DFT results

According to GGA-PBEsol, TaSiC2 (P3m1) (+0.75% shear strain between [11-20] and [1-100]) has a density of states within about 0.2 eV of the Fermi level of 0.483 states/eV per atom, a mean Fermi velocity of 3.348 10⁵ m/s, an energy relative to the unstrained cell of 0.286 meV/atom and a shear stress of 0.978 GPa. At the PET-MAD-S 1.6 (machine-learned potential) level, cuprous fluoride (CuF) (No. 194) shows a volume of 13.5 Å³/atom. According to GGA-PBE, HoFe5Al7 (Imm2) has a volume of 14.4 Å³/atom. According to DFT-LDA, HfSSe (P3m1) has a bulk modulus of 44 GPa. According to MS2, TiMoN<sub>2</sub> (No. 5) has a density of states within about 0.4 eV of the Fermi level of 0.429 states/eV per atom. According to GGA-PBE, MnTiPb<sub>2</sub>O<sub>6</sub> (No. 123) (biaxially strained by +2% in the (001) plane) has a density of states within about 0.2 eV of the Fermi level of 0.195 states/eV per atom, a spin polarisation near the Fermi level of 90.34 %, a largest spin moment on one atom of 2.785 μB, an energy relative to the unstrained cell of 7.766 meV/atom and a mean in-plane stress, positive in tension of 5.146 GPa. According to optB86b-vdW, TiTaNbC3 (P3m1) (+0.75% biaxial strain in the (10-10) plane) has a density of states within about 0.2 eV of the Fermi level of 0.320 states/eV per atom. According to r2SCAN meta-GGA, Al<sub>7</sub>Pb (No. 123) (remark: doubtful) has a density of states within about 0.2 eV of the Fermi level of 0.374 states/eV per atom. According to SevenNet-l3i5+D3(BJ) (machine-learned potential), NbTaMgO<sub>6</sub> (No. 113) (+3% biaxial strain in (100), no Poisson relaxation) has an energy relative to the unstrained cell of 25.22 meV/atom and a mean in-plane stress, positive in tension of 10.90 GPa. According to PBE+D3(BJ), ordered W<sub>0.5</sub>Mo<sub>0.5</sub>Se<sub>2</sub> (No. 51) (+3% biaxial strain in (100), no Poisson relaxation) has a mean distance to the nearest neighbour of 2.551 Å, a shortest distance from W to its first shell of neighbours of 2.548 Å and a longest distance from W to its first shell of neighbours of 2.555 Å. According to GGA-PBEsol, ordered InP<sub>0.5</sub>As<sub>0.25</sub>Sb<sub>0.25</sub> (No. 115) (biaxially strained by -1.5% in the (001) plane) has a lowest optical phonon at the zone centre (negative if imaginary) of 39.31 cm⁻¹. According to EAM (force field), Pb<sub>2</sub>AlCo<sub>2</sub> (No. 164) (biaxially strained by +2% in the (0001) plane) has an energy relative to the unstrained cell of 3.550 meV/atom and a mean in-plane stress, positive in tension of 1.306 GPa. At the MS2 level, hexagonal La2O3 (P-3m1) shows a volume of 16.2 Å³/atom. Measurements on La2O3 (Ia-3) find a volume of 18.62 Å³/atom (diffraction). At the DFT-LDA level, CdCoSb<sub>2</sub>S<sub>2</sub> (No. 6) shows a density of states within about 0.2 eV of the Fermi level of 0.257 states/eV per atom, a shear modulus (Hill average) of 35.63 GPa, a Young's modulus (Hill average) of 94.48 GPa, a Poisson's ratio (Hill average) of 0.326, a longitudinal speed of sound in a polycrystal of 4.566 km/s and a transverse speed of sound in a polycrystal of 2.320 km/s. At the TPSS level, WTiSi<sub>4</sub> (No. 38) shows a density of states within about 0.2 eV of the Fermi level of 0.520 states/eV per atom. At the GGA-PBEsol level, Co<sub>6</sub>TiGe<sub>3</sub>Si<sub>3</sub> (No. 183) shows a volume of 11.9 Å³/atom. At the PBE+D3(BJ) level, ordered Ga<sub>0.5</sub>Al<sub>1.5</sub>O<sub>3</sub> (No. 146) (+3% strain along the [0001] axis, no transverse cell relaxation) shows a mean electron mass of 0.36 m_e. At the optB88-vdW level, TaSi2C3 (Imm2) shows a density of states within about 0.2 eV of the Fermi level of 0.216 states/eV per atom. At the GGA-PBE level, antifluorite magnesium plumbide (in the unit cell of Mg<sub>2</sub>Sn) (remark: doubtful) shows a density of states within about 0.2 eV of the Fermi level of 0.112 states/eV per atom. According to HSE06@PBE, HfGeSi<sub>2</sub>O<sub>8</sub> (No. 119) (biaxially strained by +2% in the (110) plane) has a calculated smallest direct gap of 2.973 eV. At the PBE+rVV10L level, Ti<sub>2</sub>ZrS<sub>6</sub> (No. 164) (in the unit cell of ZrSn<sub>2</sub>S<sub>6</sub>) (remark: doubtful) shows a mean electron mass of 0.42 m_e. At the GGA-PBEsol level, NiAs-type titanium arsenide (No. 194) (remark: without LO-TO splitting) shows a top optical phonon of 284 cm-1. At the GW (G0W0@PBE) level, ordered Al<sub>0.75</sub>Ga<sub>0.25</sub>Sb (No. 215) (at 6 gigapascals) shows a calculated smallest direct gap of 1.284 eV. At the HSEsol level, Sr3HfTi2O9 (P4/mmm) (at 5 GPa) shows a calculated smallest direct gap of 3.599 eV.